First-principles data

[PBEsol] MgZn3CdO5 (#8): mean interatomic distance between zinc and its 4 nearest neighbouring atoms = 1.975 angstrom, mean interatomic distance between cadmium and its 4 nearest neighbouring atoms = 2.178 angstrom
[PBE] zinc-blende InSb, (110)-oriented surface, 7.0 Å thick film: conduction band minimum below the vacuum level = 4.27 eV; vs experiment: electron affinity 4.59 eV (single crystal, (110) face, photoelectric threshold minus gap)
[PBEsol] Ni3In2S2 (R-3m), neutral Ni vacancy, 28-atom cell: average DOS within approximately ±0.4 eV of the Fermi level = 0.474 states/eV per atom
[PBEsol] HfNiSi, slab cut parallel to the (110) plane, ca. 10 Å thick, in the ordered crystal's own setting, outermost Hf sites occupied by V: average distance from each atom to its closest neighbor = 2.359 angstrom, vertical distance between the top and bottom atoms = 7.851 angstrom, shortest interatomic distance between a substituted site and the remainder of the film = 2.274 angstrom
[PBEsol] Cs-I: mean atomic volume = 108.1 Å³/atom; vs experiment: volume 110.45 Å³/atom (5 K, diffraction)
[WC] ZnNi3O4 (#166), neutral Ni vacancy, cell size N_atoms = 32: total magnetic moment per cell = 0.000 Bohr magnetons, highest spin moment of any atom = 1.359 Bohr magnetons
[PBEsol] Mn2Fe3, (001) film, about 13 Å thick ({310} on the underlying cubic axes), with Pd for the outermost Mn: work function Φ = 4.66 eV
[PBE] La3Co4Sn13 (Pm-3n), Zn substituting for Sn (12-fold site), 1 in 26 (remark: doubtful: it includes the strain energy of another functional's geometry): substitutional energy = 0.09 eV
[AM05] Ti4InAlC2 (#187): average DOS within approximately ±0.4 eV of the Fermi level = 0.377 states/eV per atom
[SevenNet-l3i5 (machine-learned potential)] NbMo (#65): formation enthalpy = -0.09 eV/atom
[PBEsol] Cd5S2Se2Te (I-4m2), (100) surface, 6.5 Å film: conduction band minimum below the vacuum level = 4.11 eV
[PBE] Co (#225), (111)-oriented surface, 6.1 Å thick film: average distance from each atom to its closest neighbor = 2.457 angstrom, slab thickness d between the centres of the outermost atoms = 3.986 angstrom, minimum nearest-neighbour distance = 2.457 angstrom
[PBEsol] WSiC2 (P3m1), Nb substituting for W (site 1 of 2), 1 in 8: lattice constant a = 3.111 angstrom, lattice constant c = 11.02 angstrom, average bond length at the dopant site (4 nearest neighbors) = 2.094 angstrom, relative change in mean atomic volume = 0.775 %
[LDA] rutile VO2 (#136), (001)-oriented surface, 5.6 Å thick film: net magnetic moment μ = 0.32 μB/atom
[r2SCAN] CsCl-type LiHg (#221), neutral Hg vacancy, cell size N_atoms = 32: average DOS within approximately ±0.4 eV of the Fermi level = 0.301 states/eV per atom
[PBE] fergusonite LaNbO4 (C2/c), (010) surface, 11.4 Å film: valence band maximum below the vacuum level = 6.56 eV